DFT results

As measured, NiSi2 (Fm-3m) has a formation enthalpy of -94.2 kJ/mol (298 K). When nickel disilicide (space group Cmce, no. 64) is calculated with vdW-DF2, the ΔH_f is 0.02 eV/atom.
When AgAlS2 (space group C2) is calculated with PET-OMAD-S (machine-learned potential), the ΔH_f is -0.68 eV/atom.
When SrTa2O6 (space group P-31m) is calculated with DFT-HSE06, the ΔH_f is -3.14 eV/atom.
When Cu2GaPSe4 (space group I-42m, no. 121) is calculated with DFT-r2SCAN, the ΔH_f is -0.18 eV/atom.
We ran TPSS on CsHS3 (space group P21) and found that its ΔH_f is -0.48 eV/atom.
When FeCo2Ge (Fm-3m) is measured, the formation enthalpy is -46.39 kJ/mol (powder, 298 K, high-temperature direct synthesis calorimetry). When Heusler FeCo2Ge is calculated with PET-OMat-S (machine-learned potential), the ΔH_f is -0.17 eV/atom.
We ran revTPSS on LuRuZn2 (space group I4/mmm, no. 139) (remark: doubtful: it includes the strain energy of another functional's geometry) and found that its ΔH_f is -0.40 eV/atom.
We ran DFT-HSE06 on K2Li2SSe (space group P4mm, no. 99) and found that its ΔH_f is -1.32 eV/atom.
We ran DFT-r2SCAN on Mn2OsC6As6 (space group P-31m, no. 162) and found that its ΔH_f is 1.09 eV/atom.
We ran optB88-vdW on IrPtAl2 (space group Pmmm, no. 47) and found that its ΔH_f is -0.95 eV/atom.
Measurements on Bi2S3 (Pnma) find a formation enthalpy of -143 kJ/mol (298 K). We ran PET-OMat-S+D3(BJ) (machine-learned potential) on bismuthinite (Bi2S3) (space group Pnma) and found that its ΔH_f is -0.50 eV/atom.
We ran rSCAN on Ca2AuB (space group R3m) and found that its ΔH_f is -0.15 eV/atom.
We ran MACE-MPA-0 (machine-learned potential) on SnGeO4 (space group I41md, no. 109) and found that its ΔH_f is -1.76 eV/atom.
We ran DFT-PBEsol on YTi2Al6 (space group P6/mmm) and found that its ΔH_f is -0.31 eV/atom.
We ran DFT-r2SCAN on Ag4CaBi2 (space group R-3m, no. 166) and found that its ΔH_f is -0.21 eV/atom.
When KNa3N4Cl2 (space group Cm, no. 8) is calculated with DFT (LDA), the ΔH_f is -0.96 eV/atom.
We ran DFT-r2SCAN on Ga5P3As2 (space group C2) and found that its ΔH_f is -0.50 eV/atom.
We ran MACE-MPA-0 (machine-learned potential) on L10 VRh and found that its ΔH_f is -0.37 eV/atom.
We ran DFT-PBEsol on In4GaN5 (space group C2/m, no. 12) and found that its ΔH_f is 0.14 eV/atom.
When Al3AsSb2 (space group Pmm2, no. 25) is calculated with PET-OMat-S+D3(BJ) (machine-learned potential), the ΔH_f is -0.15 eV/atom.
We ran MACE-MPA-0 (machine-learned potential) on Be2SnZn2Te5 (space group Imm2) and found that its ΔH_f is -0.32 eV/atom.
When Nb3Pd (space group Pm-3n, no. 223) is calculated with DFT-r2SCAN, the ΔH_f is -0.17 eV/atom.
When PtPd5 (space group Cmmm) is calculated with DFT-HSE06, the ΔH_f is -0.01 eV/atom.
We ran PET-OMAD-S (machine-learned potential) on Zn6S3SeTe2 (space group P3m1, no. 156) and found that its ΔH_f is -0.60 eV/atom.